compound, symmetry, method, result, observed
CaMnGe2, P21/m, DFT-r2SCAN, EFG tensor eigenvalue Vzz for Ca -1.02 ×10²¹ V/m²; (Vxx − Vyy)/Vzz at the Ca site 0.56; Ca quadrupolar coupling constant CQ (absolute value) 1.01 MHz; highest zero-field quadrupole resonance frequency of the Ca nuclei 0.209 MHz; EFG tensor eigenvalue Vzz for Mn -4.01 ×10²¹ V/m²; (Vxx − Vyy)/Vzz at the Mn site 0.77, -
perovskite CdSnO3, -, DFT-HSE06, calculated energy band gap 2.57 eV, band gap = 3.0 eV (powder)
Th2AsI2, P-3m1, r2SCAN+rVV10, reflectivity (450 nm) 14 %; reflectivity (550 nm) 29 %; reflectivity (633 nm) 32 %; reflectivity (650 nm) 33 %, -
RbCmCl4, P-1, r2SCAN+rVV10, mean atomic volume 28.9 Å³ per atom, -
CsLiPb2Br6, R3, r2SCAN+rVV10 shifted to the HSE06 gap, direct absorption onset at α = 1 μm⁻¹ 3.46 eV; calculated onset–gap separation (E_onset − E_gap) 0.09 eV; direct absorption onset at α = 10 μm⁻¹ 3.79 eV; α_dir(589 nm) 0.00 per μm; ideal solar cell efficiency for a 0.5 μm thick absorber with direct absorption only 1.5 %, -
Zr3TiCu2, P4/mmm, DFT-r2SCAN, bulk resistivity times mean free path along the axis where the product is largest 20.7 ×10⁻¹⁶ Ω m²; spin polarization P of the electric current -9 %, -
Sr2Ca(BO3)2, C2/m, DFT-r2SCAN, 46 component of the elastic stiffness tensor in Voigt notation 13.3 GPa, -
Na3Pu2F8, Cmmm, r2SCAN+U, mean atomic volume 14.0 Å³ per atom, -
Rb3TiSe3, C2/m, r2SCAN+rVV10, Ti–Se nearest-neighbor distance 2.43 angstrom; Rb–Se nearest-neighbor distance 3.27 angstrom, -
USc2NbC4, P2/m, DFT-r2SCAN, reflectivity (450 nm) 44 %; reflectivity (550 nm) 47 %; reflectivity (633 nm) 44 %; reflectivity (650 nm) 44 %, -
Sc2AgAu3, P4mm, DFT-r2SCAN, interband part of Im ε(ω) at a photon energy of 3 eV 9.0; interband part of Im ε(ω) at a photon energy of 5 eV 9.0, -
NbPdAu, I4mm, DFT-r2SCAN, mean Bader atomic volume of niobium 14.1 Å³; mean Bader atomic volume of palladium 16.7 Å³; mean Bader atomic volume of gold 18.8 Å³, -
C4H6EuN3O7, P3221, r2SCAN+rVV10, spin splitting between the valence band edges 0.04 eV; CBM offset between the two spin channels 0.10 eV, -
SrBeHf2N4, Cmcm, DFT-r2SCAN, electron mass parallel to the a-axis 0.20 mₑ; electron effective mass along [010] 0.48 mₑ; conduction-band effective mass along c 0.75 mₑ, -
VFe3As4, Pm, DFT-r2SCAN, saturation magnetisation μ_0M_s 0.30 T; spin polarization at EF -58 %, -
CsKIn2Cl4, P2/m, DFT-HSE06, calculated energy band gap 3.15 eV, -
La6As5Te, C2/m, r2SCAN+rVV10, Re(ε) at 633 nm 9.8; dielectric loss factor ε″ at 633 nm wavelength 8.2, -
Nb3CoB7, Cmcm, DFT-r2SCAN, reflectivity (450 nm) 50 %; reflectivity (550 nm) 60 %; reflectivity (633 nm) 62 %; reflectivity (650 nm) 63 %, -
RbBa2CrCl8, P-1, r2SCAN+U+rVV10 shifted to the HSE06 gap, refractive index extrapolated to infinite wavelength 1.79; high-frequency relative permittivity 3.20; refractive index n (λ = 589 nm) 1.83; zero-frequency electronic birefringence Δn(0) 0.040; birefringence value (Δn) at λ = 589 nm 0.043; Abbe number 28, -
EuAcS2, P4/mmm, r2SCAN+rVV10, Ac–S nearest-neighbor distance 2.99 angstrom; Eu–S nearest-neighbor distance 2.99 angstrom, -
Ti2VCo3, P4/mmm, DFT-r2SCAN, interband part of Im ε(ω) at a photon energy of 0.5 eV 48; interband part of Im ε(ω) at a photon energy of 0.75 eV 24; interband part of Im ε(ω) at a photon energy of 1 eV 16; interband part of Im ε(ω) at a photon energy of 1.25 eV 17; interband part of Im ε(ω) at a photon energy of 1.5 eV 20; interband part of Im ε(ω) at a photon energy of 2 eV 21, -
TlNiCl3, P63/mmc, r2SCAN+U shifted to the HSE06 gap, refractive index extrapolated to infinite wavelength 1.97; high-frequency relative permittivity 3.88; refractive index n (λ = 589 nm) 2.02; zero-frequency electronic birefringence Δn(0) 0.005; birefringence value (Δn) at λ = 589 nm 0.007; Abbe number 27, -
RbEuSiS4, P212121, DFT-HSE06, calculated minimum direct band gap 1.04 eV, -
Sr(BF4)2, C2/m, DFT-r2SCAN, energy above the convex hull 11 meV atom⁻¹; atomisation energy per atom 5.40 eV per atom; calculated density 3.45 g cm⁻³, -